C4H9CdCl3N2O (P21/c): theory against experiment

### Volume
| source | value | notes |
|---|---|---|
| r2SCAN+rVV10 | 11.92 Å³/atom | calculated |
| expt. | 12.58 Å³/atom | 293 K, diffraction |